How well do first-principles methods describe C6H7BrN2O3Pb (P21/c)?

### Volume
| source | value | notes |
|---|---|---|
| r2SCAN+rVV10 | 11.71 Å³/atom | calculated |
| expt. | 12.17 Å³/atom | 296 K, diffraction |